## AgCrP2S6 (silver chromium thiophosphate) (P2/c), two-dimensional (2D) nanosheet, layer count 2
HSE06 hybrid DFT results
remark: not the ground state
theoretical energy gap: 2.2 eV
lab value: bulk AgCrP2S6 (P2/c): optical gap = 1.32 eV (300 K, absorption onset from transmission and reflection)